Computed values

Calculations on monoclinic Pb6Se4SnTe3 [Cm] with r²SCAN yield a cell parameter a of 7.726 Å, a unit-cell parameter b of 4.461 Å and a unit-cell parameter c of 25.61 Å.
With PBEsol, we obtain for orthorhombic B4Mn2Ta [Immm] a cell parameter a of 3.016 Å, a unit-cell parameter b of 3.120 Å, a unit-cell parameter c of 12.77 Å, a ρ_calc of 9.234 g/cm^3, a mean nearest-neighbour (NN) spacing of 1.961 Å and a closest atom–atom distance of 1.788 Å.
With r²SCAN, we obtain for a Ga dopant on an In site (6-fold site) in monoclinic In4LaPd [P2_1/m] (1 out of 16) a cell parameter a of 4.571 Å, a unit-cell parameter b of 7.367 Å, a unit-cell parameter c of 8.818 Å, an average distance from the dopant site to its 6 nearest neighbors of 3.112 Å and a ΔV/V (per-atom volumes) of -0.841 %.
With r²SCAN, we obtain for monoclinic CaPd6Sn6 [C2/m] a cell parameter a of 10.56 Å, a unit-cell parameter b of 9.889 Å and a unit-cell parameter c of 5.742 Å.
Calculations on a Ti dopant on an In site in CuAl2-type AgIn2 (1 out of 16) with r²SCAN yield a cell parameter a of 6.854 Å, a unit-cell parameter c of 5.647 Å, an average distance from the dopant site to its 15 nearest neighbors of 3.300 Å and a ΔV/V (per-atom volumes) of -1.716 %.
With r²SCAN, we obtain for Ca2PtZn3Ga4 [P-4m2] a cell parameter a of 4.185 Å and a unit-cell parameter c of 10.71 Å.
Calculations on an Al dopant on a Ga site in hexagonal GaHf2Mn3 [P6_3/mmc] (1 out of 6) with r²SCAN yield a cell parameter a of 4.926 Å, a unit-cell parameter c of 8.187 Å, an average distance from the dopant site to its 6 nearest neighbors of 2.546 Å and a ΔV/V (per-atom volumes) of 0.112 %.
With PBEsol, we obtain for an Ag dopant on a Rh site in triclinic Pd13Rh2 [P-1] (1 out of 4) a cell parameter a of 4.739 Å, a unit-cell parameter b of 6.129 Å, a unit-cell parameter c of 8.208 Å, an average distance from the dopant site to its 12 nearest neighbors of 2.751 Å and a ΔV/V (per-atom volumes) of 0.673 %.
With r²SCAN, we obtain for an Y dopant on a Ca site in orthorhombic CaMg3O4 [Cmmm] (1 out of 6) a cell parameter a of 6.235 Å, a unit-cell parameter b of 8.794 Å, a unit-cell parameter c of 3.108 Å, an average distance from the dopant site to its 6 nearest neighbors of 2.250 Å and a ΔV/V (per-atom volumes) of 1.830 %.
With r²SCAN, we obtain for a Br dopant on an As site in NaCl-type AsIn (1 out of 16) a cell parameter a of 5.713 Å, an average distance from the dopant site to its 6 nearest neighbors of 3.000 Å and a ΔV/V (per-atom volumes) of 1.528 %.
Calculations on an Au dopant on a Cr site in L12 CrPt3 [Pm-3m] (Au doping level: 25%) with PBEsol yield a cell parameter a of 3.885 Å, an average distance from the dopant site to its 12 nearest neighbors of 2.793 Å and a ΔV/V (per-atom volumes) of 1.842 %.
With r²SCAN, we obtain for cubic BMg2Pt6 [Fm-3m] a cell parameter a of 8.082 Å.
Calculations on a Hf dopant on a Ta site in tetragonal ordered Ta0.5Nb0.5W3 [P4/mmm] (1 out of 4) with r²SCAN yield a cell parameter a of 4.524 Å, a unit-cell parameter c of 6.397 Å, an average distance from the dopant site to its 8 nearest neighbors of 2.796 Å and a ΔV/V (per-atom volumes) of 0.384 %.
Calculations on monoclinic Pb3SeSn2Te4 [Cm] with r²SCAN yield a cell parameter a of 7.831 Å, a unit-cell parameter b of 4.521 Å and a unit-cell parameter c of 18.76 Å.
Calculations on orthorhombic H2NiC2N4 [Pnnm] with r²SCAN yield a cell parameter a of 6.503 Å, a unit-cell parameter b of 8.607 Å and a unit-cell parameter c of 3.237 Å. As measured, it has a = 6.457, b = 8.768, c = 3.23 Å (293 K, diffraction, on the paper's own axes).
Calculations on a P dopant on an O site (next to 2 Ta) in pyrochlore Ca2O7Ta2 (1 out of 28) with HSE06 yield a cell parameter a of 10.54 Å, an average distance from the dopant site to its 2 nearest neighbors of 2.381 Å and a ΔV/V (per-atom volumes) of 3.139 %.